Task: estimate the CHGNet 0.3.0 (machine-learned potential) result for LiScS2 (P-6m2).
Answer: average volume per atom 21.2 Å^3/atom

Q: What does GFN1-xTB (tight binding) give for zinc-blende InP (F-43m)?
A: The average volume per atom is 26.7 Å^3/atom.
Experiment gives it a volume of 25.03 Å³/atom (diffraction).